DFT-PBEsol gives niobium nitride (Fm-3m) a D(E) averaged from about 0.2 eV below to about 0.2 eV above EF of 0.433 states/eV per atom and an average band velocity magnitude at EF of 9.003 10⁵ m/s.
Vashishta (force field) predicts that silica (I-4m2) has an atomic volume of 20.6 Å3/atom. In the lab, SiO2 (P3221) shows a volume of 12.57 Å³/atom (diffraction).
MACE-MPA-0 (machine-learned potential) predicts that AgPd2Sn (F-43m) (remark: without LO-TO splitting) has a highest optical phonon frequency at Γ of 154 cm^-1.
revPBE gives CGe3Si4 (Amm2) a D(E) averaged from about 0.2 eV below to about 0.2 eV above EF of 0.119 states/eV per atom.
DFT-r2SCAN gives NbW3 (Fm-3m) (remark: without LO-TO splitting) a highest optical phonon frequency at Γ of 248 cm^-1.
MACE-MPA-0 (machine-learned potential) gives ordered Ba0.5Ca0.5CrO3 (P4/mmm) (-3% biaxial strain parallel to (001)) (remark: not the ground state) a strain-induced change in total energy of 16.27 meV per atom and a ⟨σ∥⟩ (tension positive) of -7.471 GPa.
PET-OMAD-S+D3(BJ) (machine-learned potential) predicts that Cd5Hg2SeTe6 (Imm2) (+2% biaxial strain parallel to (001)) has an atomic volume of 32.4 Å3/atom.
DFT-PBEsol predicts that CoFe6Ni5 (P4/mmm) has a magnetic moment of 1.68 μB/atom.
DFT-PBEsol predicts that FeB-type MnB (Pnma) has a D(E) averaged from about 0.2 eV below to about 0.2 eV above EF of 0.605 states/eV per atom, a spin polarisation near the Fermi level of 29.24 % and a largest single-site spin moment (m_max) of 1.783 Bohr magnetons.
PBEsol+U gives MgMnSeTe (Pmm2) (remark: not the ground state) a transverse wave speed cT in a polycrystalline solid of 1.749 km/s and a θD from elastic constants of 190.6 K.
MACE-MPA-0 (machine-learned potential) predicts that ordered In0.2Ga0.4Al0.4Sb (Imm2) has a heat of formation of -0.15 eV/atom.
DFT-HSE06 gives CuGaSiO4 (Cc) (-1% biaxial strain in the (001) plane) a calculated minimum direct band gap of 2.222 eV.
DFT-PBEsol predicts that HgNb (Pmma) has a D(E) averaged from about 0.2 eV below to about 0.2 eV above EF of 0.842 states/eV per atom and an average band velocity magnitude at EF of 3.254 10⁵ m/s.
DFT-PBE predicts that cubic niobium carbide (in the NbN lattice) has a mean nearest-neighbor separation of 2.209 angstrom and a mean C-site bond distance (CN = 6) of 2.209 angstrom.
GLLB-SC gives ordered BaZr0.5Ti0.5O3 (P4/mmm) (remark: doubtful) a mh* (harmonic average over directions) of 1.814 m_e.
PET-OMat-S (machine-learned potential) predicts that NiSi2 (Fm-3m) has a heat of formation of -0.35 eV/atom. As measured, it has a formation enthalpy of -20.7 kcal/mol (CaF2 type).